First-principles data

## 3R-CuInO2
LDA+U results
V/N: 13.3 Å³ per atom
measured: volume = 13.60 Å³/atom (diffraction)

## orthorhombic Nb7WCN5 in Amm2, no. 38
SevenNet-l3i5 (machine-learned potential) results
bulk modulus: 274 GPa

## tetragonal Co-Fe compound CoFe3 in P4/mmm, no. 123, biaxial ε_∥ = +1.5%, (001) plane
LAK results
electronic DOS in a window of about ±0.2 eV centered on the Fermi energy: 0.304 states/eV per atom
average v_F: 6.508 10⁵ m/s
near-E_F spin polarization: -27.37 %
highest spin moment of any atom: 2.840 μ_B

## orthorhombic InOH in Fddd, no. 70
MACE-MPA-0 (machine-learned potential) results
modulus of rigidity (Hill average): 48.05 GPa
Young's modulus (Voigt–Reuss–Hill average): 124.7 GPa

## tetragonal TaO2F in P42/mmc, no. 131, biaxial ε_∥ = -1.5%, (001) plane
PET-OMat-S (machine-learned potential) results
strain energy: 10.71 meV/atom
direction-averaged in-plane stress σ_ip (positive for tension): -7.741 GPa

## trigonal Ga3P2Sb in P3m1, no. 156, fixed In3P2Sb cell
HSE results
theoretical E_gap: 0.00 eV
measured: Ga3P2Sb (alloy, F-43m): band gap = 1.7 eV (film, spectroscopic ellipsometry)

## tetragonal Sn2CSi in P-4m2, no. 115
PW91 results
theoretical E_gap: 0.00 eV

## Ni3Cu3Sn2 in Pm, +3% biaxial strain in the (001) plane, other dimensions held
optB88-vdW results
electronic DOS in a window of about ±0.2 eV centered on the Fermi energy: 0.562 states/eV per atom

## PdNiGeSi in Pmc21
MACE-MPA-0 (machine-learned potential) results
V/N: 14.2 Å³ per atom

## trigonal Te in P3121
PBE+D3 results
V/N: 33.8 Å³ per atom
measured: volume = 33.94 Å³/atom (diffraction)

## hexagonal tantalum nitride TaN in P-62m, no. 189, biaxial ε_∥ = +1%, (0001) plane
PET-OMAD-S (machine-learned potential) results
strain energy: 4.386 meV/atom
direction-averaged in-plane stress σ_ip (positive for tension): 6.100 GPa

## monoclinic TiPS3 in C2/m, no. 12
rev-vdW-DF2 results
mean bond length between the Ti site and its 6 nearest neighbours: 2.498 angstrom

## tetragonal scandium tin niobium oxide ScSn2NbO6 in P4/mmm, no. 123
GGA-PBEsol results
remark: without LO-TO splitting
maximum zone-center phonon frequency (no LO-TO splitting): 749 cm-1

## tetragonal Ti-Ta-Co-Ni compound Ti2Ta2Co5Ni in P4mm, no. 99, [001] axis strained uniaxially by +1%
PET-OMat-S (machine-learned potential) results
V/N: 13.3 Å³ per atom

## CsGeBrI2 in Cm
GGA-PBE results
hole effective mass (harmonic mean over directions): 0.239 m₀
modulus of rigidity (Hill average): 3.88 GPa
Young's modulus (Voigt–Reuss–Hill average): 10.00 GPa
Poisson's ratio (Hill): 0.291
longitudinal sound velocity v_l (polycrystalline): 1.825 km/s

## Heusler TiCo2Sn
GGA-PBEsol results
remark: doubtful
electronic DOS in a window of about ±0.2 eV centered on the Fermi energy: 0.412 states/eV per atom
near-E_F spin polarization: 36.35 %

## monoclinic H2YGaO4 in Pm, no. 6, biaxial ε_∥ = -3%, (001) plane
GGA-PBE results
V/N: 9.6 Å³ per atom

## hexagonal WMoSe2Te2 in P-6m2, no. 187, [11-20] axis strained uniaxially by +1%
rev-vdW-DF2 results
V/N: 23.0 Å³ per atom

## trigonal Ge2Sc2Te5 in P-3m1, no. 164, [1-100] axis strained uniaxially by +1%
rVV10 results
lattice parameter a: 4.264 angstrom
lattice constant c: 17.20 angstrom
D_calc: 5.387 g/cc
avg. NN distance r_NN: 2.958 angstrom
shortest Ge–neighbor distance in the first coordination shell: 3.016 angstrom
longest Ge–neighbour distance in the first coordination sphere: 3.054 angstrom

## 4H-Au
MACE-MPA-0 (machine-learned potential) results
V/N: 18.1 Å³ per atom
measured: Au (Fm-3m): volume = 16.96 Å³/atom (diffraction)

## orthorhombic barium strontium manganese oxide BaSrMn4O8 in Immm, no. 71
PBE+U results
lattice parameter a: 3.947 angstrom
b lattice parameter: 8.782 angstrom
lattice constant c: 11.64 angstrom

## trigonal indium gallium antimonide InGaSb2 in P3m1, no. 156, uniaxially strained by +3% along [1-100], zero transverse strain
GGA-PBE results
remark: without LO-TO splitting
maximum zone-center phonon frequency (no LO-TO splitting): 187 cm-1

## cubic cadmium zinc scandium oxide CdZnSc4O8 in F-43m, no. 216, at a pressure of 20 GPa
mBJ results
hole effective mass (harmonic mean over directions): 1.248 m₀

## alpha-GeSe in Pnma, no. 62
HSE06@PBE results
theoretical smallest valence-to-conduction band gap at the same k-point: 1.418 eV
measured: smallest direct gap = 1.21 eV (orthorhombic layered, 300 K, photoreflectance)